First-principles data

compound & symmetry & system & theory & remark & result & experiment \\
\hline
TlLi₂PO₄ & I-42m & uniaxial [100] strain of -0.5% & HSE06 & - & c 7.282 Å; density ρ 5.147 g/cm^3; ⟨dNN⟩ 1.835 Å; minimum distance from O to its nearest neighbors 1.549 Å; maximum first-shell O–neighbour separation r_max 1.549 Å; avg. transverse strain εT 0.226 % & - \\
AlCd₂AgTe₄ & I-42m & under 1.5 GPa pressure & HSE06 & doubtful: two programs disagree under PBEsol & c 12.46 Å & - \\
Zn₂CdMg₂O₅ & R-3m & uniaxial [1-100] strain of -0.75% & r²SCAN & - & c 37.88 Å; density ρ 6.060 g/cm^3; ⟨dNN⟩ 2.133 Å; minimum distance from O to its nearest neighbors 2.096 Å; maximum first-shell O–neighbour separation r_max 2.330 Å; avg. transverse strain εT 0.210 % & - \\
Au₄Sc & I4/m & uniaxial [110] strain of +2.4% & r²SCAN & - & c 3.996 Å; density ρ 15.52 g/cm^3; ⟨dNN⟩ 2.877 Å; minimum distance from Au to its nearest neighbors 2.869 Å; maximum first-shell Au–neighbour separation r_max 3.082 Å; avg. transverse strain εT -0.853 % & - \\
SnCs₂Cl₂I₂ & I4/mmm & under biaxial strain of -0.8% in the (100) plane & HSE06 & - & c 19.18 Å; density ρ 3.882 g/cm^3; ⟨dNN⟩ 3.184 Å; minimum distance from Sn to its nearest neighbors 2.796 Å; maximum first-shell Sn–neighbour separation r_max 2.828 Å; lattice strain perpendicular to the (100) planes 0.339 % & unstrained SnCs2Cl2I2 (I4/mmm): a = 5.59, c = 18.898 Å \\
molybdenum trioxide & P6₃ & under biaxial strain of +1.2% in the (10-10) plane & r²SCAN & - & c 4.685 Å; density ρ 4.806 g/cm^3; ⟨dNN⟩ 1.757 Å; minimum distance from Mo to its nearest neighbors 1.755 Å; maximum first-shell Mo–neighbour separation r_max 1.759 Å; lattice strain perpendicular to the (10-10) planes -0.575 % & unstrained MoO3 (molybdite, Pnma): density = 4.72 g/cm³ \\
Pb₃BaO₄ & I4mm & - & r²SCAN & doubtful: two programs disagree under PBEsol & c 9.982 Å & - \\
MgKSb & P6₃/mmc & - & r²SCAN & doubtful: two programs disagree under PBEsol & c 10.37 Å & - \\
NbLaBa₂O₆ & I4/m & uniaxial [100] strain of +1.6% & HSE06 & - & c 8.707 Å; density ρ 6.199 g/cm^3; ⟨dNN⟩ 2.184 Å; minimum distance from La to its nearest neighbors 2.360 Å; maximum first-shell La–neighbour separation r_max 2.397 Å; avg. transverse strain εT -0.474 % & - \\
D019 Co₃W & P6₃/mmc & under biaxial strain of +3% in the (10-10) plane & r²SCAN & - & c 4.232 Å; density ρ 12.67 g/cm^3; ⟨dNN⟩ 2.474 Å; minimum distance from W to its nearest neighbors 2.507 Å; maximum first-shell W–neighbour separation r_max 2.602 Å; lattice strain perpendicular to the (10-10) planes -1.916 % & unstrained Co3W (P63/mmc): a = 5.12, c = 4.116 Å (quoted from experiment) \\
Sb₃AlAs₄ & P3m1 & - & PBEsol & doubtful & c 18.35 Å & - \\
RhCuNa₂Cl₆ & R3 & - & HSE06 & doubtful: two programs disagree under PBEsol & c 18.76 Å & - \\
B₂PAs & I-42d & under biaxial strain of -0.8% in the (100) plane & PBEsol & - & c 9.210 Å; density ρ 4.271 g/cm^3; ⟨dNN⟩ 1.979 Å; minimum distance from As to its nearest neighbors 2.058 Å; maximum first-shell As–neighbour separation r_max 2.059 Å; lattice strain perpendicular to the (100) planes 0.398 % & - \\
beta-tin & I4₁/amd & under biaxial strain of -0.8% in the (100) plane & r²SCAN & - & c 3.179 Å; density ρ 7.208 g/cm^3; ⟨dNN⟩ 3.039 Å; minimum distance from Sn to its nearest neighbors 3.039 Å; maximum first-shell Sn–neighbour separation r_max 3.179 Å; lattice strain perpendicular to the (100) planes 0.794 % & unstrained Sn (β (white tin), body-centred tetragonal, I41/amd): a = 5.831, c = 3.181 Å; unstrained Sn (β (white), I41/amd): density = 7290 kg/m³ (293 K) \\
AlW₂C & P6₃/mmc & under biaxial strain of -0.75% in the (10-10) plane & r²SCAN & - & c 13.57 Å; density ρ 12.93 g/cm^3; ⟨dNN⟩ 2.277 Å; minimum distance from Al to its nearest neighbors 2.758 Å; maximum first-shell Al–neighbour separation r_max 2.992 Å; lattice strain perpendicular to the (10-10) planes 0.694 % & - \\
VMnInH₆ & P312 & - & PBEsol & doubtful & c 5.922 Å & - \\